Computed values

LDA predicts that PbCoLu (space group P6$_{3}$/mmc) has an electronic density of states near the Fermi level (within about 0.2 eV) of 0.665 states/eV per atom.

WC gives Ag$_{4}$CuCo$_{3}$ (space group P4/mmm) an electronic density of states near the Fermi level (within about 0.2 eV) of 0.983 states/eV per atom, a spin polarisation in the vicinity of the Fermi level of -71.20 % and a largest on-site spin moment of 1.733 μ_B.

PBEsol predicts that Ag2NiCuAl6 (space group Amm2) (remark: doubtful) has an electronic density of states near the Fermi level (within about 0.2 eV) of 0.251 states/eV per atom.

MS0 predicts that BiHfCa$_{2}$O$_{6}$ (space group R3) has an electronic density of states near the Fermi level (within about 0.2 eV) of 0.355 states/eV per atom.

PBEsol gives GaCu$_{2}$PdSc$_{4}$ (space group R$\bar{3}$m) (under biaxial strain of -1% in the (11$\bar{2}$0) plane) an electronic density of states near the Fermi level (within about 0.2 eV) of 0.743 states/eV per atom, a strain energy E$_{s}$ of 2.096 meV atom⁻¹ and a mean in-plane stress σ$_{∥}$ (positive = tensile) of -1.877 GPa.

r2SCAN predicts that Sn$_{2}$InPd$_{4}$Sb (space group Pmm2) (cell parameters taken from Ni$_{4}$InSn$_{2}$Sb) has an electronic density of states near the Fermi level (within about 0.2 eV) of 0.333 states/eV per atom, a Hill shear modulus of 39.09 GPa, a Young's modulus (Voigt–Reuss–Hill average) of 111.2 GPa, a Hill-averaged Poisson ratio of 0.422, a longitudinal wave velocity of the polycrystalline aggregate of 5.031 km s⁻¹ and a shear sound speed (polycrystalline) of 1.843 km s⁻¹.

PBEsol gives FePt4Pd4 (space group I4/mmm) (on the lattice of FePt4Ni4) an electronic density of states near the Fermi level (within about 0.2 eV) of 0.879 states/eV per atom, a spin polarisation in the vicinity of the Fermi level of -2.68 % and a largest on-site spin moment of 3.124 μ_B.

PBEsol predicts that Ti$_{5}$Te$_{4}$ (space group I4/m) ([110] axis strained uniaxially by -2%) has an electronic density of states near the Fermi level (within about 0.2 eV) of 0.721 states/eV per atom, a strain energy E$_{s}$ of 3.234 meV atom⁻¹ and a stress along the uniaxial loading direction (positive for tension) of -2.460 GPa.

PBEsol gives Cu$_{3}$Co$_{4}$Fe (space group Pmmm) an electronic density of states near the Fermi level (within about 0.2 eV) of 0.984 states/eV per atom, a spin polarisation in the vicinity of the Fermi level of -64.33 % and a largest on-site spin moment of 2.581 μ_B.

MS2 predicts that SnRe2S5Te (space group P3m1) has an electronic density of states near the Fermi level (within about 0.2 eV) of 0.595 states/eV per atom.

HISS predicts that BaNi2Si (space group R3m) has an electronic density of states near the Fermi level (within about 0.2 eV) of 0.609 states/eV per atom.

In the lab, FeO (Fm-3m) shows an ordered moment of 4.03 μB (for Fe, for the composition Fe₀.₉₉O, at 8 K, by neutron diffraction, on a powder). r2SCAN predicts that FeO (space group P63/mmc) has an electronic density of states near the Fermi level (within about 0.2 eV) of 0.439 states/eV per atom, an average Fermi velocity of 2.787 10⁵ m/s, a spin polarisation in the vicinity of the Fermi level of -94.47 % and a largest on-site spin moment of 3.468 μ_B.

LDA predicts that In3Se (space group Imm2) has an electronic density of states near the Fermi level (within about 0.2 eV) of 0.331 states/eV per atom and an average Fermi velocity of 8.700 10⁵ m/s.

r2SCAN predicts that PdCo$_{2}$Nb$_{3}$Si$_{3}$ (space group P3m1) has an electronic density of states near the Fermi level (within about 0.2 eV) of 0.442 states/eV per atom.

r2SCAN-L predicts that TiZrSe$_{3}$Te (space group Cm) has an electronic density of states near the Fermi level (within about 0.2 eV) of 0.198 states/eV per atom.

vdW-DF2 gives Ti2RuNi2Al5 (space group P4/mmm) an electronic density of states near the Fermi level (within about 0.2 eV) of 0.620 states/eV per atom.